Simulation summary

Within r2SCAN, the (11-20) rhombohedral Pt-Au-Cu compound Pt2AuCu surface [R-3m, no. 166] (d_slab = 12.4 Å) (remark: doubtful) is found to have an electronic DOS in a window of about ±0.2 eV centered on the Fermi energy of 0.689 states/eV per atom.

the (010) orthorhombic dihafnium nitride surface [Pnnm, no. 58] (d_slab = 13.6 Å) was studied in r2SCAN, where its electronic DOS in a window of about ±0.2 eV centered on the Fermi energy equals 0.582 states/eV per atom.

A neutral Ca-on-Pd antisite (site 2 of 2) in Ca5Pd2Ge [Fmmm] (32-atom cell) was studied in HSE06, where its electronic DOS in a window of about ±0.4 eV centered on the Fermi energy equals 0.473 states/eV per atom.

the (110) tetragonal Nb-In compound Nb8In surface [I4/mmm, no. 139] (d_slab = 6.9 Å) was studied in r2SCAN, where its γ_surf equals 2.6 J m-2.

the (11-20) rhombohedral zinc oxide surface [R3m, no. 160] (d_slab = 6.4 Å) was studied in r2SCAN+D3(BJ)-ATM, where its electron affinity χ equals 4.3 eV. When ZnO (P63mc) is measured, the electron affinity is 4.38 eV ((11-20) face).

Within HSE06, the (100) surface plane of tetragonal Cs2TlCl5 (cesium thallium chloride) [I4mm, no. 107] (d_slab = 15.4 Å) is found to have an ionization potential (IP) of 8.0 eV.

orthorhombic Ti-Rh compound TiRh5 [Cmmm, no. 65] was studied in vdW-DF, where its electronic DOS in a window of about ±0.4 eV centered on the Fermi energy equals 1.049 states/eV per atom.

Within PBEsol, rhombohedral CoAlF6 (cobalt aluminum fluoride) [R-3, no. 148] is found to have a formation enthalpy of -2.6 eV atom⁻¹.

Within PBEsol, the (100) orthorhombic Mg2Cd3STe4 surface [Imm2, no. 44] (d_slab = 9.0 Å) is found to have an electron affinity χ of 3.7 eV.

Ga substituting for Al in Nb4AlC2 [Cmcm] (1 in 4) was studied in HSE06, where its electronic DOS in a window of about ±0.4 eV centered on the Fermi energy equals 0.331 states/eV per atom.

Within HSE06, K substituting for La in La2ZnGe [Fm-3m] (1 in 16) is found to have an electronic DOS in a window of about ±0.4 eV centered on the Fermi energy of 0.512 states/eV per atom.

Ruthenium-site antimony (site 2 of 3) in triclinic Ca2Ru3O8 (calcium ruthenium oxide) [P1, no. 1] (substitution level 1/6) was studied in PBEsol (remark: doubtful), where its substitutional energy equals -1.8 eV.

Within HSE06, a neutral interstitial helium atom in tetragonal CdAl2Te4 (cadmium aluminum telluride) [P-42m, no. 111] (28-atom simulation cell, with respect to the elemental phases) (remark: doubtful: it includes the strain energy of another functional's geometry) is found to have a formation enthalpy of 0.5 eV.

Ge substituting for As (site 3 of 4) in InGa3As4 [Pm] (1 in 16) was studied in r2SCAN+D3(BJ), where its calculated largest gap near EF equals 0.453 eV and its calculated HOMO-LUMO energy gap ΔEHL equals 0.000 eV. In the lab, In0.25Ga0.75As (alloy, F-43m) shows a band gap of 1.18 eV (film, strained on GaAs, optical measurement).

monoclinic Ba3In2Ge4 (barium indium germanide) [C2/m, no. 12] was studied in r2SCAN-L, where its electronic DOS in a window of about ±0.2 eV centered on the Fermi energy equals 0.108 states/eV per atom.

Li substituting for Sn in SnB2O3F2 [P31m] (1 in 8) was studied in HSE06 (remark: doubtful: the run may have ended in a false, metastable or unconverged electronic or spin state), where its calculated largest gap near EF equals 5.715 eV. Measurements on undoped SnB2O3F2 (P31m) find a band gap of 5.1 eV (powder, UV-vis reflectance).

In2Te [Cmcm] was studied in PBEsol, where its formation enthalpy equals -0.2 eV atom⁻¹. In experiments on In2Te (phase not stated), the formation enthalpy is -19 kcal/mol (298 K).

Within MS-B86bl, La substituting for Ti (site 2 of 2) in D024 TiPt3 [P63/mmc] (1 in 8) (remark: doubtful: it includes the strain energy of another functional's geometry) is found to have a substitutional energy of 1.4 eV.

Within r2SCAN-L, the (001) surface plane of monoclinic Y3Au2Ge4 (yttrium gold germanide) [C2/m, no. 12] (d_slab = 16.0 Å) is found to have an electronic DOS in a window of about ±0.2 eV centered on the Fermi energy of 0.380 states/eV per atom.

the (110) tetragonal Sr-La compound SrLa4 surface [I4/mmm, no. 139] (d_slab = 7.8 Å) was studied in r2SCAN, where its vacuum work function equals 2.7 eV.

Within r2SCAN, a neutral In vacancy (site 1 of 2) in InGa2PAs2 [P3m1] (36-atom cell) is found to have an avg. 1NN radial relaxation around the defect (+ outward, − inward) of -0.422 Å and a largest displacement magnitude among host-lattice atoms of 0.450 Å.

tetragonal W-Cr compound W4Cr5 [I4/mmm, no. 139] was studied in MACE-MPA-0 (machine-learned potential) (remark: without LO-TO splitting), where its maximum zone-center phonon frequency (no LO-TO splitting) equals 289 cm-1.

the (010) orthorhombic VWAsP surface [Pmn2_1, no. 31] (d_slab = 11.4 Å) was studied in PBEsol, where its electronic DOS in a window of about ±0.2 eV centered on the Fermi energy equals 0.555 states/eV per atom.

Within PBEsol, manganese-site rhenium in monoclinic Y-Mn-Ni compound Y3Mn2Ni7 [C2/m, no. 12] (substitution level 1/6) is found to have a substitutional energy of 0.3 eV.

Within HSE06, tetragonal Nb-Ni compound NbNi8 [I4/mmm, no. 139] is found to have an electronic DOS in a window of about ±0.2 eV centered on the Fermi energy of 0.328 states/eV per atom, a degree of spin polarisation around EF of -18.72 % and a max. atomic spin moment ms of 0.605 μ_B.

A neutral vacancy on the germanium sublattice in monoclinic GeSeTe [C2, no. 5] (36 atoms/cell) was studied in PBE0, where its calculated largest gap near EF equals 1.704 eV and its calculated HOMO-LUMO energy gap ΔEHL equals 1.704 eV.

The (110) surface of MnFePtNi3 [P4mm] (7.4 Å film) was studied in r2SCAN, where its net spin moment equals 1.5 Bohr magnetons per atom.

Gold-site palladium (site 3 of 3) in tetragonal La-Au-Cu-Ga compound La2Au4CuGa3 [P-4m2, no. 115] (x_Pd = 25%) was studied in v2-sregTM, where its electronic DOS in a window of about ±0.4 eV centered on the Fermi energy equals 0.587 states/eV per atom.

tetragonal Ti-Ni compound TiNi8 [I4/mmm, no. 139] was studied in PBEsol+DMFT, where its largest paramagnetic-state d-shell local moment at long times equals 0.185 μ_B, its maximum instantaneous local moment of a d shell equals 1.609 μ_B and its quasi-particle mass in units of the bare band mass equals 1.808.

RhPt4 [R-3m] was studied in HSE06 (remark: doubtful: it includes the strain energy of another functional's geometry), where its formation enthalpy equals 0.0 eV atom⁻¹.

Within HSE06, the (100) orthorhombic tin dioxide surface [Pnma, no. 62] (d_slab = 9.2 Å) is found to have a γ_surf of 0.9 J m-2.

Within PBEsol, the (110) tetragonal rubidium aluminate surface [I-42d, no. 122] (d_slab = 4.0 Å) is found to have an electron affinity χ of 2.0 eV.